Computed values

revPBE run on NbTiSiGe in Cm, (010) surface plane, film thickness 5.4 Å finished: work function Φ = 4.10 eV
GGA-PBEsol run on In4SbAs3 in P-43m, neutral arsenic monovacancy, 32 atoms/cell finished: average outward relaxation of the first-neighbor shell around the defect = -0.363 angstrom, maximum host-atom displacement Δr_max = 0.590 angstrom
PET-OMat-S (machine-learned potential) run on frohbergite (FeTe2) finished: atomic volume = 21.3 A^3/atom; vs expt.: volume = 21.44 Å³/atom (diffraction)
r²SCAN run on MoReS2Se2 in P1, neutral Se vacancy (site 4 of 4), 24-atom cell (remark: doubtful: the cells may differ in a second way, such as a distortion that only some of them made, so their differences needn't come from the stated change) finished: electronic DOS in a window of about ±0.4 eV centered on the Fermi energy = 0.298 states/eV per atom
GGA-PBEsol run on Ru3Fe in Pm-3m finished: E_form = 0.13 eV/atom
PBE+D3(BJ) run on phenacite-type Ge3N4, (0001) surface plane, film thickness 7.8 Å finished: calculated minimum direct band gap = 0.660 eV
LDA run on Ti3HfN4 in Pm-3m finished: transverse wave speed cT in a polycrystalline solid = 4.978 km s⁻¹, θD from elastic constants = 770.2 K
GGA-PBEsol run on GaAlN2 in R3m finished: a-axis length = 3.139 angstrom, c-axis lattice parameter = 15.37 angstrom, theoretical density = 4.738 g/cc, average nearest-neighbor distance = 1.905 angstrom, minimum atomic pair distance r_min = 1.888 angstrom